Calculated properties

Calculations on ordered AlP0.25As0.75 (Amm2) with PET-MAD-S 1.6 (machine-learned potential) yield a mean atomic volume of 22.3 Å3/atom.
Calculations on Li5Ag3MnO6 (Cc) with PBE+U yield a lattice parameter a of 9.652 Å, a lattice parameter b of 5.904 Å, a lattice parameter c of 13.31 Å and a cell angle beta (conventional cell) of 103.7 deg.
With DFT-PBE, we obtain for AgSb3 (Pm-3m) a lattice parameter a of 4.679 Å, a mass per unit volume of 7.670 g/cm3 and an average distance from each atom to its closest neighbor of 3.309 Å.
Calculations on PdPtSi2 (P2_1/m) with revTPSS yield a calculated bandgap of 0.00 eV.
With DFT-PBEsol, we obtain for Ni4N (tetranickel nitride) (P-43m) ((001)-plane biaxial strain: +1%) a near-Fermi-level density of states (DOS, window half-width ≈ 0.2 eV) of 0.891 states/eV per atom, a strain-induced change in total energy of 0.094 meV/atom and a mean in-plane stress σ_∥ (positive = tensile) of 0.199 GPa.
Calculations on NbW2MoS5Te3 (Pm) with rev-vdW-DF2 yield a mean atomic volume of 20.9 Å3/atom.
With revPBE, we obtain for ordered FeS0.5Se0.5 (P2_1/m) a magnetic moment of 0.00 μB per atom.
With DFT-PBEsol, we obtain for Ge5Si2C (P3m1) (-3% axial strain in the [11-20] direction) a strain-induced change in total energy of 8.027 meV/atom and a uniaxial stress (tension positive) of -4.176 GPa.
With DFT-PBE, we obtain for In2GeSiO7 (Cm) ((010)-plane biaxial strain: +1.2%) an electron effective mass m* of 0.28 m_0.
With DFT (LDA), we obtain for BiO2 (P42/mnm) (at 2 GPa) a near-Fermi-level density of states (DOS, window half-width ≈ 0.2 eV) of 0.365 states/eV per atom.
Calculations on PbSi4C5 (R3m) (+2.4% biaxial strain in the (0001) plane) with GFN1-xTB (tight binding) yield a directionally averaged hole effective mass (harmonic mean) of 1.503 m_0, a strain-induced change in total energy of 18.26 meV/atom and a mean in-plane stress σ_∥ (positive = tensile) of 9.481 GPa.
With B3LYP, we obtain for w-boron nitride (P6_3mc) (at 2 GPa) a calculated bandgap of 7.29 eV. In experiments on BN (hexagonal (α-BN), P63/mmc) at ambient pressure, the band gap is 6.0 eV (approximate).
With WC, we obtain for hexagonal sodium antimonide (P6_3/mmc) ((0001)-plane biaxial strain: +1.5%) (remark: without LO-TO splitting) a highest-frequency Γ mode without LO–TO splitting of 199 cm⁻¹.
Calculations on SrPbO3 (Pm-3m) with SevenNet-0 (machine-learned potential) yield a softest optical mode frequency at q = 0 (negative if unstable) of -113.2 cm⁻¹.
Calculations on Fe2ZrSi2 (I4/mmm) ((001)-plane biaxial strain: +2.4%) with DFT-PBEsol yield a lattice parameter a of 3.899 Å, a lattice parameter c of 9.090 Å, a mass per unit volume of 6.228 g/cm3, an average distance from each atom to its closest neighbor of 2.384 Å, a shortest bond length from Fe to its first coordination sphere of 2.232 Å and a longest Fe bond length in the first coordination shell of 2.232 Å.
With PBE+D3(BJ), we obtain for YAlO3 (yttrium orthoaluminate) (R3m) a mean atomic volume of 12.6 Å3/atom. Experimentally, YAlO3 (P63/mmc) has a volume of 12.34 Å³/atom (diffraction).
Calculations on CdCu3O4 (Pm-3m) with TPSS yield a near-Fermi-level density of states (DOS, window half-width ≈ 0.2 eV) of 0.704 states/eV per atom.
Calculations on HfWTi2Si4 (Pm) (+1% axial strain in the [010] direction) with DFT-PBEsol yield a lattice parameter a of 4.982 Å, a lattice parameter b of 3.740 Å, a lattice parameter c of 6.406 Å, a mass per unit volume of 7.936 g/cm3, an average distance from each atom to its closest neighbor of 2.490 Å and a shortest bond length from Si to its first coordination sphere of 2.405 Å.
With r²SCAN+rVV10, we obtain for GeSb2Te4 (GST124) (R-3m) an E_f of 0.03 eV atom⁻¹. In the lab, it shows a formation enthalpy of -79.14 kJ/mol, or -0.1172 eV/atom (layered tetradymite-like, 298 K, silver-saturated, extrapolated from 455-505 K, EMF of galvanic cells).
Calculations on LaYSc2O6 (P4/mmm) with DFT-r2SCAN yield a calculated bandgap of 3.04 eV.
Calculations on Hg2TeS (R-3m) (on the lattice of Ga2TeS) with SCAN yield a near-Fermi-level density of states (DOS, window half-width ≈ 0.2 eV) of 0.478 states/eV per atom and a Fermi velocity averaged over the Fermi surface of 7.000 10⁵ m/s.
Calculations on Cd7S3Se2Te2 (Imm2) ((010)-plane biaxial strain: +1%) with PBE+D3(BJ) yield a calculated minimum direct band gap of 0.451 eV.
Calculations on a sheet of SbAsSeTe2 (on the lattice of SbScSeTe2) with DFT-HSE06 (remark: doubtful) yield an IP of 5.09 eV.
Calculations on RhCo (R-3m) (-2% biaxial strain in the (11-20) plane) with DFT-PBEsol yield a lattice parameter c of 24.40 Å, a mass per unit volume of 11.36 g/cm3, an average distance from each atom to its closest neighbor of 2.441 Å, a shortest bond length from Co to its first coordination sphere of 2.366 Å, a longest Co bond length in the first coordination shell of 2.637 Å and an out-of-plane strain ε_⊥ for the (11-20) orientation of 1.405 %.
With SevenNet-l3i5+D3(BJ) (machine-learned potential), we obtain for 2H-aluminum phosphide a mean atomic volume of 20.3 Å3/atom.
With DFT-r2SCAN, we obtain for CoSb6S2 (P-62m) a density of states at the Fermi level of 0.525 states/eV per atom.
With DFT-PBEsol, we obtain for MoRu (P-6m2) a near-Fermi-level density of states (DOS, window half-width ≈ 0.2 eV) of 0.896 states/eV per atom and a Fermi velocity averaged over the Fermi surface of 5.085 10⁵ m/s.
Calculations on a freestanding sheet of PbSeO3 (lead selenite) with r²SCAN+SOC yield a directionally averaged hole effective mass (harmonic mean) of 2.080 m_0.
With rev-vdW-DF2, we obtain for a freestanding sheet of SbTaC2 (remark: doubtful) an IP of 6.33 eV.
Calculations on YNbO4 (yttrium niobate) (Cmmm) with SevenNet-0 (machine-learned potential) yield a mean atomic volume of 13.8 Å3/atom. Measurements on YNbO4 (C2/c) find a volume of 12.36 Å³/atom (diffraction).
With DFT-PBEsol, we obtain for CoCuSn8 (C222) (lattice fixed to that of CoAuSn8) an average distance from each atom to its closest neighbor of 2.695 Å and a mean Cu-site bond distance (CN = 8) of 2.802 Å.
Calculations on Pb6CdZnSe8 (P2/m) with DFT-PBE yield a shortest bond length from Zn to its first coordination sphere of 2.521 Å and a longest Zn bond length in the first coordination shell of 2.521 Å.